First-principles data

NbGeO4 (No. 65) | r²SCAN | volume 11 Å³ per atom
ordered In0.5Ga0.5P0.5As0.5 (No. 156), under an applied pressure of 1 GPa | PET-OMAD-S (machine-learned potential) | volume 24 Å³ per atom
MgCdZnO3 (No. 44), ε_[100] = +3%, uniaxial | PBE (remark: doubtful) | mean electronic relative permittivity 5.038 | long-wavelength refractive index (mean over directions) 2.244
ordered Sn0.25Si0.75O2 (No. 143) | PBE | volume 18 Å³ per atom
ScAlO3 (No. 160) | GW (G0W0@PBE) | calculated smallest direct gap 6.210 eV
ordered In0.5Al0.5As0.5Sb0.5 (No. 6) | PBEsol | formation energy -0.2 eV per atom
CdIn2S4 (Ama2) | r²SCAN | energy relative to the I-4 order 20.30 meV/atom
VSn3S8, two-dimensional (2D) nanosheet | PBEsol (remark: doubtful) | density of states within about 0.2 eV of the Fermi level 0.507 states/eV per atom
ordered Cd0.5Zn0.5CS3 (No. 148) | HSE06@PBE | calculated smallest direct gap 2.040 eV
TaNb2AsO10 (No. 6) | HSE06@PBE | calculated smallest direct gap 2.361 eV
2H delafossite CuInO2, +0.8% isotropic strain within the (11-20) plane | PBEsol (remark: doubtful: the gap is so narrow that the bands may be inverted) | electron effective mass 0.48 electron masses
CSi3 (No. 115), under an applied pressure of 3 GPa | LDA | density of states at the Fermi level 0.127 states/eV per atom
Ca2SnO4 (No. 55) | SCAN | electron effective mass 0.38 electron masses
AlN | PBEsol | longitudinal speed of sound in a polycrystal 10.51 km/s | transverse speed of sound in a polycrystal 6.050 km/s | elastic Debye temperature 914.5 K; vs expt.: longitudinal speed of sound = 10500 m/s (ceramic), transverse speed of sound = 6.27 km/s (ceramic, density 3.23 g/cm3), Debye temperature = 1150 K (298 K)
ordered GaSe0.5S0.5, two-dimensional (2D) nanosheet, biaxial in-plane strain ε = +1% | LDA (remark: doubtful) | electron affinity 4.2 eV
SbTiNbO6 (P-1) | PET-MAD-S 1.6 (machine-learned potential) | volume 12 Å³ per atom
Mg3ZnO4 (Cmmm), +1.5% uniaxial strain along [100], other dimensions held | HSE06@PBE | calculated band gap 4.9 eV
SnSrTi2O6 (P4mm) | SevenNet-l3i5 (machine-learned potential) (remark: doubtful: it relaxed to a cell whose proportions differ from the given one's by over 8%) | lowest optical phonon at the zone centre (negative if imaginary) -77.46 cm⁻¹
Ga2Te5 (No. 87) | HSE06@PBE | calculated smallest direct gap 1.577 eV; vs expt.: Ga2Te5 (I4/m): smallest direct gap = 1.36 eV (film, optical absorption corrected for scattering)
PbCdSSe (No. 160), under an applied pressure of 1 GPa | PET-OMat-S (machine-learned potential) (remark: without LO-TO splitting) | highest zone-center phonon 204 cm⁻¹
AuCuAl4 (No. 97), ε_[001] = +1%, uniaxial | MACE-MPA-0 (machine-learned potential) | energy relative to the unstrained cell 0.728 meV/atom | uniaxial stress, positive in tension 1.392 GPa
NiPt (No. 221) | vdW-DF-cx (remark: doubtful: it includes the strain energy of another functional's geometry) | formation energy 0.0 eV per atom; vs expt.: NiPt (P4/mmm): formation enthalpy = -19 kJ/mol (298 K, calorimetry)
MnCoSn2 (No. 10) | PBEsol | formation energy -0.1 eV per atom
ordered WGe0.5Si1.5 (No. 65), under an applied pressure of 2.5 GPa | PBEsol | density of states within about 0.4 eV of the Fermi level 0.157 states/eV per atom
SnTi2O6 (No. 5) | B3LYP+D3(BJ)-ATM | calculated band gap 5.6 eV
ordered Mg0.5Zn0.5O (No. 31), ε_[010] = -3%, uniaxial | MACE-MPA-0 (machine-learned potential) (remark: without LO-TO splitting) | highest zone-center phonon 523 cm⁻¹
ordered Sn0.5Ge0.5 (No. 119) | PET-MAD-S 1.6 (machine-learned potential) | volume 29 Å³ per atom
Ag6ZnSn (No. 25), -2.4% isotropic strain within the (100) plane | PBEsol | longest distance from Ag to its first shell of neighbours 2.926 Å | strain normal to the (100) plane 2.131 %
Ba2NbZrO6 (No. 123), ε_biax = -4.5% in the (100) plane, all other strains zero | PBEsol | mean distance to the nearest neighbour 2.144 Å | shortest distance from Zr to its first shell of neighbours 1.974 Å | longest distance from Zr to its first shell of neighbours 2.067 Å
A15 V3Au | SevenNet-0 (machine-learned potential) | formation energy 0.0 eV per atom
MoS2, sheet, +2% uniaxial strain along a shortest lattice vector, other dimensions held | REBO (force field) | lowest optical phonon at the zone centre (negative if imaginary) 281.3 cm⁻¹
WO2, two-dimensional (2D) nanosheet | PBEsol | electron affinity 4.9 eV